r²SCAN run on NbMo₃N₄ (P-6m2), biaxially strained by +1% in the (0001) plane (remark: doubtful: the average over energy may be far from the value at the Fermi level itself, and can even change the other way) finished: density of states within about 0.4 eV of the Fermi energy = 0.447 states/eV per atom
PET-OMat-S (machine-learned potential) run on Ga₂AsSb (Pmn2₁) finished: atomic volume = 26.8 A^3/atom
r²SCAN run on tetrataenite (NiFe), initially P4/mmm finished: net magnetic moment μ = 1.76 μ_B/atom [experiment: Fe0.5Ni0.5 (alloy, Fm-3m): saturation moment per atom = 1.65 μB (magnetisation)]
EAM (force field) run on hcp Ru (P63/mmc), at 8 GPa (remark: without LO-TO splitting) finished: highest phonon wavenumber at q = 0 (without LO–TO splitting) = 310 cm^-1
PET-OMat-S+D3(BJ) (machine-learned potential) run on LuCuAsI (P3m1) finished: atomic volume = 26.2 A^3/atom
HSE run on BaSrHfZrO₆ (P4/nmm) (remark: doubtful: it includes the strain energy of another functional's geometry) finished: total energy with respect to the F-43m-ordered phase = 0.244 meV per atom
MACE-MPA-0 (machine-learned potential) run on Fe₃Co₂Ni₂ (Cm), biaxially strained by +1.5% in the (010) plane finished: atomic volume = 11.7 A^3/atom
GGA-PBEsol run on Ta3TiP4 (Pm-3m) finished: density of states within about 0.2 eV of the Fermi energy = 0.713 states/eV per atom
SCAN run on InGaAlP₃ (Pmm2) finished: electron band mass = 0.28 mₑ
PET-OMat-S (machine-learned potential) run on Mn₅FeSn₂ (Amm2) finished: ΔH_f = 0.08 eV atom⁻¹
GFN1-xTB (tight binding) run on GeSi₁₅ (Amm2), biaxially strained by +0.5% in the (010) plane finished: atomic volume = 22.3 A^3/atom
GGA-PBEsol run on CaIrO3-type Ga₂O₃ finished: atomic volume = 9.3 A^3/atom [experiment: Ga2O3 (C2/m): volume = 10.44 Å³/atom (273 K, diffraction)]